Computed values

Formula, Space group, Case, measured, Functional, Remark, Result
CoNiSi4 (cobalt nickel silicide), "R-3m, rhombohedral", -, -, DFT-PBEsol, -, formation energy per atom -0.56 eV per atom
TaRuAl2, I-4m2, -, -, WC, -, calculated bandgap 0.00 eV
rock-salt TiC, Fm-3m, -0.8% biaxial strain in the (110) plane, -, DFT-PBEsol, without LO-TO splitting, highest optical phonon frequency at Γ 563 cm⁻¹
CsCl-type HfRu, -, -, -, LAK, -, density of electronic states g(E) within roughly 0.2 eV on either side of the Fermi level 0.151 states/eV per atom; mean Fermi speed 6.782 10⁵ m/s; VRH shear modulus G 111.4 GPa; E_Hill 280.3 GPa; second-order elastic constant C11 396.5 GPa; second-order elastic constant C12 91.74 GPa
AlB2-type HfB2, "P6/mmm, hexagonal", external pressure of 2.5 GPa, "HfB2 (P6/mmm) at ambient pressure: resistivity = 8.8 μΩ cm (293 K), resistivity = 10 μΩ cm", DFT-r2SCAN, -, "lowest zone-center optical phonon frequency (negative if imaginary) 452.6 cm⁻¹; phonon resistivity ρ_ph perpendicular to c at room temperature 4.528 μΩ cm; ρ_c (phonon-limited, 300 K) 5.479 μΩ cm; total EPC strength λ 0.133; electron mean free path (EMFP) at room temperature 47.49 nm"
KYS2 (potassium yttrium sulfide), "R-3m, rhombohedral", -, "volume = 25.54 Å³/atom (293 K, diffraction)", DFT-PBEsol, -, V/N 25.1 A^3/atom
zinc-blende SnC, F-43m, -, -, rSCAN, -, calculated bandgap 1.06 eV
bcc Li, -, -0.8% biaxial strain parallel to (001), "unstrained Li (bc cubic, Im-3m): density = 0.534 g/cm³ (293 K)", DFT-PBEsol, -, calculated density 0.568 g/cm³; average nearest-neighbor distance 2.977 Å; min. Li–1NN distance 2.977 Å; distance from lithium to the furthest atom in its first coordination sphere 2.977 Å; strain component in the direction normal to (001) 1.835 %